Calculated properties

[HISS] AgFeS₂ [I4̄]: computed band gap = 2.55 eV [experimental value: AgFeS2 (I-42d): band gap 0.88 eV (nanostructure, optical measurements on nanowire ensembles)]
[HSE06] Ta [Im3̄m], [111] axis strained uniaxially by -1.2%: computed band gap = 0.00 eV [experimental value: unstrained Ta (Im-3m): band gap 0 eV (a metal, no gap)]
[HSE06] Sc₆Bi₂SbS₃ [C2/m], [010] axis strained uniaxially by -0.8%: computed band gap = 0.00 eV
[HSE06] CdGeBr₆ [R3̄]: computed band gap = 1.61 eV
[HSE06+D3(BJ)] SnPt₂Se₆ [P3̄m1], ε_biax = +1.5% in the (0001) plane, all other strains zero: computed band gap = 0.00 eV
[r2SCAN+D3(BJ)] ordered Ga₀.₆₂₅Al₀.₃₇₅Te₀.₁₂₅Se₀.₈₇₅ [P3m1], ε_biax = -1.5% in the (0001) plane: computed band gap = 0.60 eV
[evGW0@r2SCAN] ordered MgTe₀.₅Se₀.₅ [P4/mmm]: computed band gap = 1.91 eV
[GW (G0W0 from r2SCAN)] KCd₂AlSe₄ [I4̄], at 2 gigapascals: computed band gap = 2.38 eV